DFT results

| Compound | Space group | Case | experiment | Theory | Remark | Result |
|---|---|---|---|---|---|---|
| rutile (titania) | - | pressurized to 3 GPa | TiO2 (anatase, I41/amd) at ambient pressure: hole mass 0.8 m_e | DFT (LDA) | - | reciprocal of the direction-averaged inverse hole effective mass 2.523 m_0 |
| Zr2TaNbN4 | Pmm2 | - | - | rVV10 | - | E_f -1.44 eV per atom |
| cubic magnesium peroxide | - | +0.5% (110) biaxial strain | - | DFT (LDA) | - | average volume per atom 9.1 A^3/atom |
| rock-salt zinc(II) oxide | - | +1.5% (001) biaxial strain | unstrained ZnO (rock salt, Fm-3m): density 6.91 g/cm³ | DFT (PBE) | - | ρ 6.543 g cm⁻³; mean nearest-neighbour distance 2.131 Å; minimum first-shell coordination distance d_min of O 2.131 Å; d_max from O to its first coordination shell 2.202 Å; perpendicular strain ε⊥ along the (001) normal -1.781 % |
| SnSi5C6 | P3m1 | - | - | PBE0@PBE | - | theoretical band gap Eg 2.28 eV |
| NbWMoSi6 | I4mm | - | - | PET-OMat-S (machine-learned potential) | - | GH 146.7 GPa; VRH Young's modulus 350.9 GPa; elastic stiffness c11 324.8 GPa; elastic stiffness c12 140.2 GPa; elastic stiffness c13 95.04 GPa; elastic stiffness c33 425.8 GPa |
| SnSSe | - | two-dimensional structure | - | DFT (PBEsol) | - | mean in-plane stiffness (2D Young's modulus) 65.09 N/m |
| CoCu | P-6m2 | - | - | DFT (r2SCAN) | doubtful: it includes the strain energy of another functional's geometry | E_f 0.11 eV per atom |
| NaCuSe | P4/nmm | uniaxial strain ε = +1% along [110] | - | hybrid DFT (HSE06) | - | theoretical band gap Eg 1.25 eV |
| TaNbC2 | P-6m2 | - | - | DFT (PBEsol) | doubtful | density of states at the Fermi level 0.491 states/eV per atom; Fermi-surface average of vF 5.610 10⁵ m/s |
| Na2Li2OSe | R3m | - | - | HSE06@PBE | - | theoretical minimum direct band gap 2.588 eV |
| zirconium oxide (ZrO2) | Pbcn | - | ZrO2 (P21/c): volume 11.88 Å³/atom (diffraction) | DFT (PBE) | - | average volume per atom 12.7 A^3/atom |
| Al4NP3 | R3m | - | - | GFN1-xTB (tight binding) | without LO-TO splitting | ω_max(Γ) 514 1/cm |
| ScBi2FeO6 | R3 | +0.5% (0001) biaxial strain | - | DFT (PBE) | - | net magnetization 0.50 μ_B/atom |
| zinc-blende SiGe | F-43m | +0.8% biaxial strain in the (110) plane | - | GFN1-xTB (tight binding) | - | elastic strain energy 1.373 meV per atom; average in-plane stress (σxx + σyy)/2 (tensile > 0) 1.160 GPa |
| HZO (HfZrO4) | P-4m2 | -1% (001) biaxial strain | - | DFT (PBEsol) | without LO-TO splitting | ω_max(Γ) 677 1/cm |
| TaSbO5 | I4mm | - | - | MACE-MPA-0 (machine-learned potential) | without LO-TO splitting | ω_max(Γ) 951 1/cm |
| MnFeCo3Pt3 | R-3m | - | - | DFT (r2SCAN) | - | net magnetization 1.63 μ_B/atom |
| Sr2NbTiO6 | P4/mmm | - | - | DFT (PBEsol) | - | average volume per atom 12.4 A^3/atom |
| Si5Ge3 | P-43m | - | - | GW (G₀W₀@PBE) | - | theoretical band gap Eg 0.91 eV |
| LaNbC2 | R-3m | - | - | LDA+U | - | average volume per atom 14.0 A^3/atom |
| wurtzite gallium(III) nitride | - | - | electronic permittivity 5.35, refractive index 2.3 (wurtzite, infrared) | PBE+D3(BJ) | - | average electronic part of the relative permittivity 5.767; long-wavelength index of refraction (isotropic average) 2.401 |
| 2H-elemental silver | - | - | volume 17.81 Å³/atom (diffraction) | EAM (force field) | - | average volume per atom 17.1 A^3/atom |
| Au10CdSn | C2 | +1.5% (001) biaxial strain | - | SevenNet-l3i5 (machine-learned potential) | - | average volume per atom 18.9 A^3/atom |
| Lu2Ni12P7 | P-6 | +1.5% (0001) biaxial strain | - | DFT (PBEsol) | - | average volume per atom 12.0 A^3/atom |
| RuAuAg2 | Pmm2 | - | - | DFT (LDA) | - | theoretical band gap Eg 0.00 eV |
| Al3PAs2 | P3m1 | - | - | revPBE+D3 | - | electron effective mass m* 0.32 m_0 |
| Fe2AsSb | Amm2 | +2% (001) biaxial strain | - | DFT (PBEsol) | - | a-axis length 5.074 Å; cell length b 11.57 Å; lattice constant c 6.242 Å; ρ 8.385 g cm⁻³; mean nearest-neighbour distance 2.422 Å; minimum first-shell coordination distance d_min of As 2.344 Å |
| Li2MgPb | P63/mmc | - | Li2MgPb (Fm-3m): volume 19.49 Å³/atom (diffraction) | DFT (r2SCAN) | - | average volume per atom 22.4 A^3/atom |
| HfTiS4 | P-4m2 | - | - | DFT (PBEsol) | - | theoretical band gap Eg 0.21 eV |
| Co2Au3In3 | P3m1 | uniaxial strain ε = +1.5% along [0001] | - | rVV10 | - | DOS within ~0.2 eV of EF 0.653 states/eV per atom; spin polarisation in the vicinity of the Fermi level -29.10 %; maximum spin magnetic moment on a single atom 1.766 Bohr magnetons; applied uniaxial stress (σ > 0 for tension) 0.152 GPa |
| In3Ga3Al2As8 | P3m1 | under biaxial strain of +2.4% in the (0001) plane, other dimensions fixed | - | PET-OMat-S (machine-learned potential) | - | elastic strain energy 11.90 meV per atom; average in-plane stress (σxx + σyy)/2 (tensile > 0) 2.907 GPa |